Crystal & Space group & System & measured & Method & Result \\
\hline
Ca$_2$AlTaO$_6$ & R$\bar{3}$ & - & Ca(Al0.5Ta0.5)O3 (alloy, perovskite, P21/c): static permittivity 20 (ceramic, microwave frequency) & r2SCAN+D3(BJ)-ATM & static dielectric constant 32.5 \\
ordered YIn$_{0.5}$Al$_{0.5}$ & Amm2 & on the lattice of Y2InSn & - & r²SCAN & density of states within about 0.2 eV of the Fermi level 0.818 states/eV per atom; Drude plasma energy (mean over directions) 3.099 eV; resistivity times mean free path, ρλ (mean over directions) 18.31 10⁻¹⁶ Ω m² \\
YZn$_2$AlSi & Imm2 & - & - & PET-OMat-S (machine-learned potential) & lowest optical phonon at the zone centre (negative if imaginary) 93.68 cm⁻¹ \\
ordered Ba$_{0.5}$Ca$_{0.5}$N$_2$ & C2 & -3% biaxial strain in the (001) plane, other dimensions held & - & MS-PBEl & density of states within about 0.2 eV of the Fermi level 0.461 states/eV per atom \\
NaCdAs & F$\bar{4}$3m & - & NaCdAs (Pnma): volume 22.71 Å³/atom (diffraction) & AM05 & volume 23.3 Å³ per atom \\
Cu$_2$Co & P$\bar{3}$m1 & - & - & LDA & calculated band gap 0.00 eV \\
Ti$_2$WAl$_3$ & P2/m & - & - & r²SCAN & volume 15.6 Å³ per atom \\
BP & R$\bar{3}$m & - & BP (F-43m): volume 11.68 Å³/atom (diffraction) & TM & volume 11.5 Å³ per atom \\